First-principles data

Within DFT (PBEsol), rhombohedral zinc aluminum indium oxide (Zn2Al3InO8) [R-3m] is found to have a volume per atom of 10.2 Å^3/atom.

trigonal cobalt zinc silicide (Co2Zn2Si) [P-3m1] was studied in DFT (r2SCAN), where its density ρ equals 7.242 g cm⁻³, its mean nearest-neighbour distance equals 2.362 Å, its lattice parameter along the a axis equals 3.840 Å, its c-axis length equals 4.967 Å and its average nearest-neighbor distance at the 11-coordinate Zn site equals 2.632 Å.

In4Al4NAs7 [R3m] (at 2 GPa) was studied in DFT (PBEsol), where its wavenumber of the lowest-lying optical phonon at the Brillouin zone centre (negative if imaginary) equals 24.77 cm-1.

trigonal Hf2ZrSe4Te2 [P3m1] (pressurized to 2 GPa) was studied in LAK, where its density of states N(E) averaged over approximately EF ± 0.2 eV equals 0.154 states/eV per atom.

trigonal NbMoSSe3 [P3m1] was studied in GFN1-xTB (tight binding) (remark: doubtful: it relaxed to a cell whose proportions differ from the given one's by over 8%), where its density of states N(E) averaged over approximately EF ± 0.2 eV equals 0.781 states/eV per atom.

hexagonal Kr [P63/mmc] was studied in ωB97X, where its theoretical band gap Eg equals 12.92 eV. In the lab, Kr (solid, Fm-3m) shows a band gap of 11.62 eV (4.2 K, exciton absorption series limit).

Within HSE06+D3(BJ), Hg3GeO4 [P1] is found to have a formation enthalpy of -0.78 eV atom⁻¹.

Within rVV10, monoclinic lithium platinum oxide (Li2PtO3) [C2/m] is found to have a theoretical Eg^dir of 2.034 eV. In the lab, it shows a band gap of 2.3 eV (UV-visible reflectance).